Computed values

Crystal  Symmetry  experiment  Method  Elastic stiffness c33 [GPa]  Elastic stiffness c44 [GPa]  Elastic stiffness c66 [GPa]
epsilon-FeSi  P213  C44 = 139.2 GPa (single crystal, 6.5 K, ultrasonic pulse-echo)  vdW-DF3-opt2  390  158  158
UO<sub>2</sub> (uranium(IV) oxide)  Fm-3m  C44 = 64.1 GPa (cubic, single crystal, 298 K)  revPBE+D3  377  70.6  70.6
ZrSiO<sub>4</sub> (zirconium orthosilicate)  I4<sub>1</sub>/amd  C33 = 490 GPa (zircon, single crystal, nonmetamict), C44 = 113.6 GPa (zircon), C66 = 48.92 GPa (zircon, 293 K, resonant ultrasound spectroscopy)  HSEsol  510  114  49.3
YbTe  Fm-3m  -  BEEF-vdW  83.9  18.8  18.8
CeRhIn<sub>5</sub>  P4/mmm  C33 = 141.4 GPa (tetragonal HoCoGa5 type, single crystal, 300 K, resonant ultrasound spectroscopy), C44 = 43.4 GPa (tetragonal HoCoGa5 type, single crystal, 300 K, resonant ultrasound spectroscopy), C66 = 41.8 GPa (tetragonal HoCoGa5 type, single crystal, 300 K, resonant ultrasound spectroscopy)  r2SCAN+rVV10  138  47.4  41.4
geikielite (MgTiO3)  R-3  -  revPBE+D3  263  82.3  92.3
ZrGeO<sub>4</sub> (zirconium germanate)  I4<sub>1</sub>/a  -  PBE+D3  299  70.3  92.1
orthorhombic aluminum tungstate  -  -  LDA  123  51.4  27.3
orthorhombic LaGaO3  Pnma  -  PBE+D3  295  91.8  95.9
skutterudite cobalt triarsenide  -  -  vdW-DF3-opt2  252  78.7  78.7
Rh  Fm-3m  C44 = 184 GPa (fcc, 300 K)  PBE  412  184  184
orthorhombic gadolinium orthoferrite  -  -  vdW-DF3-opt2  262  80.6  105
AuIn<sub>2</sub>  Fm-3m  -  rVV10  68.6  15.6  15.6
beta-iron monoboride  Pnma  -  PBEsol  556  218  216
Sr2Co2O5  Ima2  -  HSE06+D3  211  57.3  65.2
NaMnF3  Pnma  -  vdW-DF-cx  87.1  21.2  26.6
MnSiO3  P21/c  -  r2SCAN+D4  119  55.5  54.4
B1 rubidium fluoride  -  C44 = 9.25 GPa (NaCl structure, single crystal, 298 K, adiabatic, ultrasonic)  BLYP  45.5  11.0  11.0
HT-lithium cobaltate  -  -  optB88-vdW  226  60.4  128
bixbyite In2O3  Ia-3  -  rev-vdW-DF2  228  58.0  58.0
rock-salt KCl  Fm-3m  C44 = 6.31 GPa (NaCl type, single crystal, 298 K, adiabatic)  PBE0  38.9  6.8  6.8
AlB2-type hafnium diboride  -  -  B3LYP  445  250  265
EuIrGe<sub>3</sub>  I4mm  -  r2SCAN+D3  182  45.5  47.3
B1 ytterbium arsenide  -  C44 = 47 GPa (NaCl structure, single crystal, Brillouin scattering)  revTPSS  166  18.3  18.3